DFT results

LDA predicts that alpha-Bi2SeO5 (Aem2) (-1.5% biaxial strain in the (100) plane) has a hole conductivity effective mass (directional harmonic mean) of 1.776 m₀.
PBE+D3(BJ) predicts that monoclinic ordered W0.25Mo0.75S2 (#8) (-2% uniaxial strain along [010]) has an E_strain of 5.240 meV atom⁻¹ and an applied uniaxial stress (σ > 0 for tension) of -4.817 GPa.
PBEsol gives orthorhombic Ge2N2O (#36) a lattice parameter along the a axis of 9.340 angstrom, a b-axis length of 5.783 angstrom, a cell parameter along the c axis of 5.127 angstrom, a crystal density of 4.540 g/cm3 and an average nearest-neighbor distance of 1.790 angstrom. As measured, it has a = 9.312, b = 5.755, c = 5.105 Å (diffraction, on the paper's own axes).
PBEsol predicts that trigonal ordered Ge0.5Si0.5O2 (#150) has an average volume per atom of 16.9 Å^3/atom.